Computed values

Within HSE06@PBE, the (110) ordered Si0.5Ge0.5O2 surface (I4_1md) (8.6 Å film) is found to have an ionization energy of 9.82 eV.
Hg4ZnCdTe6 (C2) was studied in PET-OMAD-S (machine-learned potential), where its volume equals 29.3 Å³ per atom.
Within r²SCAN, Na4Ag4Se2TeS (I4mm) (remark: doubtful: it includes the strain energy of another functional's geometry) is found to have an energy of mixing from Na2Ag2SeTe and Na2Ag2SeS in the P4mm structure of 6.932 meV/atom.
Within GGA-PBE, the (100) Al1 As2 Ga2 N1 surface (I-4m2) (3.8 Å film) is found to have an ionization energy of 4.86 eV.
Within GGA-PBEsol, Ca2 O4 Pb1 (Pbam) is found to have a formation energy of -2.29 eV per atom.
Within GGA-PBE, the (100) surface of LaCuOS (P4/nmm) (6.0 Å film) is found to have a surface energy of 0.74 J/m².
Within MACE-MPA-0 (machine-learned potential), the (100) surface of WMoSi4 (C2/m) (11.7 Å film) is found to have a surface energy of 2.24 J/m².
Li8SeS3 (Pm-3m) was studied in GGA-PBE, where its static dielectric constant equals 7.9.
M′-type NdTaO4 was studied in GGA-PBEsol, where its volume equals 12.9 Å³ per atom. As measured, NdTaO4 (C2/c) has a volume of 13.06 Å³/atom (diffraction).
Within GGA-PBEsol, the (001) BC8 C surface (6.7 Å film, hydrogen-capped) is found to have an electron affinity of 0.99 eV.
Within PET-OMat-S+D3(BJ) (machine-learned potential), the (111) surface of cubic Ag2O (Pn-3m) (8.1 Å film) is found to have a surface energy of 0.74 J/m².
the (11-20) Br1 Hg2 P1 surface (R3m) (4.3 Å film) was studied in GGA-PBEsol, where its ionization energy equals 5.82 eV.
Ca on the Y site (CaY) in Nb1 O4 Y1 (P2/c) (1 in 4) was studied in GGA-PBEsol, where its substitution energy equals 4.09 eV.
Sn on the Sb site (SnSb) (site 2 of 2) in Ge1 Sb2 Se2 Te2 (R3m) (1 in 8) was studied in rev-vdW-DF2, where its substitution energy equals -0.46 eV.
Within GGA-PBE, the (100) surface of Ga3Al2P2As3 (Imm2) (8.0 Å film) (remark: doubtful: the k-points may have missed a band edge, or a crossing of bands) is found to have an electron affinity of 4.05 eV.
Within PBEsol+D3, Al1 As2 Ga2 Sb1 (Cm) (remark: doubtful: it includes the strain energy of another functional's geometry) is found to have a formation energy of -0.26 eV per atom.